Computed values

TlBr2 (Pnna, orthorhombic)
functional: Boltzmann equation in r2SCAN+rVV10
mean fractional phonon linewidth at T = 300 K from r²SCAN Boltzmann transport calculations: 16.04 %

BaSn2O3 (C2/c, monoclinic)
functional: DFT-r2SCAN
atomic volume: 20.9 Å3/atom

Sr2AsCl (R-3m, rhombohedral)
functional: DFT-HSE06
calculated Eg (direct): 2.05 eV

PbO2 (Pnma)
functional: DFT-r2SCAN
atomic volume: 13.3 Å3/atom
lab value: PbO2 (P42/mnm): volume = 13.88 Å³/atom (diffraction)

Pt4Ag (R-3m, rhombohedral)
functional: optB86b-vdW
magnetic moment: 0.00 μB per atom

K4MnBr6 (R-3c, rhombohedral), temperature: 300
functional: Boltzmann equation in the hybrid HSE06
mode-averaged relative phonon linewidth ⟨Γ/ω⟩ (HSE06 + BTE, 300 K): 12.60 %

As2SO6 (P21212), (001) surface
functional: r2SCAN+rVV10
ionization potential: 7.42 eV

MoSeS (P-3m1, trigonal)
functional: phonons at Γ and the response to a field (r2SCAN+rVV10)
static dielectric constant used in AMSET: 12.6
effective polar-optical-phonon (POP) energy: 36 meV

PbHfO3 (R-3, rhombohedral)
functional: HSE06+D3
calculated Eg (direct): 4.72 eV
crystal density: 8.92 g/cm3
formation energy with respect to competing phases: 78 meV per atom
lab value: PbHfO3 (perovskite, Pbam): band gap = 3.4 eV (optical measurement)

GeTe2 (P21/c)
functional: r2SCAN+rVV10
crystal density: 5.05 g/cm3
formation energy with respect to competing phases: 29 meV per atom
cohesive energy: 3.04 eV/atom

NaCu(SO4)F (C2/c)
functional: r2SCAN+U
maximum on-site magnetic moment: 0.77 μ_B
net magnetization: 0.00 T
energy of the lowest non-ferromagnetic order relative to the ferromagnetic state: -16 meV per magnetic atom

B-site ordered inverse spinel NiFe2O4 (P4122, tetragonal), gap: HSE06
functional: r2SCAN+U with the gap of HSE06, with independent particles
absorber thickness for OD = 3 at λ = 193 nm: 79 nm
real part of the film's complex refractive index at 193 nm: 2.04
extinction coefficient κ of the film at a wavelength of 193 nm: 1.34

ScHfN (P3m1, trigonal)
functional: DFT-r2SCAN
bulk modulus B: 139 GPa

BiIn4Te3 (I4/mmm)
functional: the Boltzmann equation for a metal (on r2SCAN's electron-phonon coupling, with PBEsol's spin-orbit correction)
r2SCAN electron mean free path at 300 K, including any spin-orbit correction: 6.7 nm
ρph(300 K) from r2SCAN with any SOC correction: 24.62 micro-ohm cm
electrical resistivity of a square nanowire 8 nm wide at 300 K (r2SCAN, with any SOC correction): 34.3 micro-ohm cm
r2SCAN Drude scattering time τ of electrons at 300 K, including any SOC correction: 6.3 fs
ratio of the largest to the smallest principal resistivity: 1.21
smallest principal value of the phonon-limited resistivity tensor at 300 K: 23.21 micro-ohm cm

K2HfSi3O9 (P63/m)
functional: DFT-HSE06
remark: without LO-TO splitting
highest phonon wavenumber at q = 0 (without LO–TO splitting): 1168 cm-1

Ag2Al2SeS3 (C2, monoclinic)
functional: DFT-r2SCAN
crystal density: 4.20 g/cm3
formation energy with respect to competing phases: 3 meV per atom
cohesive energy: 3.90 eV/atom